Ta2PdSe6 (C2/m): theory against experiment

Band gap. Calculations give 0.00 eV with PBE+D3(BJ), 0.00 eV with r²SCAN+rVV10, 0.00 eV with LDA, 0.00 eV with PBE, 0.00 eV with PBEsol, 0.00 eV with r²SCAN+D3(BJ), 0.00 eV with optB86b-vdW, 0.00 eV with vdW-DF-cx, 0.00 eV with rev-vdW-DF2, 0.00 eV with optB88-vdW, 0.00 eV with optPBE-vdW and 0.00 eV with HSE06. Measurements give 0 eV (a metal, no gap).